Benchmark for Hf(SO4)2·4H2O (Fddd)

Volume: calculated: r2SCAN+rVV10 8.8 Å³/atom | expt.: 8.96 Å³/atom (100 K, diffraction)